r2SCAN+rVV10 gives HfZr4N4 (#87) a bulk modulus B of 228 GPa.

r2SCAN+rVV10 gives AgSn2Se3 (#12) a bulk modulus B of 65 GPa.

r2SCAN+rVV10 gives CaAuBi (#186) a bulk modulus B of 60 GPa.

DFT (r2SCAN) gives SmMnO3 (#62) a bulk modulus B of 163 GPa. When it is measured, the bulk modulus is 149 GPa (orthorhombic perovskite, 300 K, synchrotron powder XRD in diamond anvil cell).

r2SCAN+rVV10 predicts that MgRuSb (#216) has a bulk modulus B of 114 GPa.

DFT (r2SCAN) gives Sb3AsTe6 (#160) a bulk modulus B of 22 GPa.

DFT (r2SCAN) predicts that BiTiNbO6 (#1) has a bulk modulus B of 118 GPa.

DFT (r2SCAN) gives Ba2Cu5Si4 (C2/m) a bulk modulus B of 69 GPa.

r2SCAN+rVV10 gives SrIr2Ge2 (I4/mmm) a bulk modulus B of 113 GPa.

DFT (r2SCAN) gives Mn6Co5In (#65) a bulk modulus B of 150 GPa.

r2SCAN+rVV10 predicts that Zn3Al2Te6 (C2) has a bulk modulus B of 41 GPa.

DFT (r2SCAN) predicts that Sc4Se2S3 (#12) has a bulk modulus B of 73 GPa.

r2SCAN+rVV10 gives Ag2InGaO4 (P2/m) a bulk modulus B of 146 GPa.

DFT (r2SCAN) gives RbPt4Ge4 (#87) a bulk modulus B of 108 GPa.

DFT (r2SCAN) predicts that Tc4FeGe3 (#162) has a bulk modulus B of 217 GPa.

r2SCAN+U predicts that ABW-type CsFeSiO4 has a bulk modulus B of 44 GPa.

DFT (PBEsol) predicts that LiBa4CaSi8B4O28 (#42) has a bulk modulus B of 76 GPa.

r2SCAN+U predicts that Ba2VO(PO4)2 (#15) has a bulk modulus B of 57 GPa.

DFT (PBEsol) predicts that Y4Ge3 (#220) has a bulk modulus B of 73 GPa.

DFT (r2SCAN) predicts that ordered Cd0.2Zn0.8S (#156) has a bulk modulus B of 73 GPa.

r2SCAN+rVV10 gives D03 Ta3W a bulk modulus B of 234 GPa.

DFT (r2SCAN) gives Fe5Zn3 (#166) a bulk modulus B of 147 GPa.

r2SCAN+rVV10 predicts that HfWO4 (C2/m) has a bulk modulus B of 178 GPa.

DFT (r2SCAN) predicts that Pd3Se4 (#166) has a bulk modulus B of 27 GPa.

DFT (r2SCAN) predicts that Fe2Co3Ge (#71) has a bulk modulus B of 202 GPa.

r2SCAN+rVV10 gives Ti2PSe2 (#166) a bulk modulus B of 54 GPa.

DFT (PBEsol) gives Ga2Al4O9 (#165) a bulk modulus B of 235 GPa.

r2SCAN+U gives Ba2MnTiO6 (#166) a bulk modulus B of 140 GPa.

r2SCAN+U gives Ba16Sc7TiMo8O48 (Fmm2) a bulk modulus B of 155 GPa.

DFT (r2SCAN) predicts that Mn3ZnC (Pm-3m) has a bulk modulus B of 121 GPa.

DFT (r2SCAN) predicts that TiTa4W3 (R3m) has a bulk modulus B of 227 GPa.

DFT (r2SCAN) predicts that Hf2TaC3 (#164) has a bulk modulus B of 277 GPa.